Computed values

1. zinc-blende InP (F-43m), at 1 GPa: Vashishta (force field) V/N 24.9 Å3/atom [experiment: InP (F-43m) at ambient pressure: volume 25.41 Å³/atom (diffraction)]
2. zinc-blende HgSe (F-43m), under 4 GPa: MACE-MPA-0+D3(BJ) (machine-learned potential) V/N 27.6 Å3/atom [experiment: HgSe (F-43m) at ambient pressure: volume 28.07 Å³/atom (diffraction)]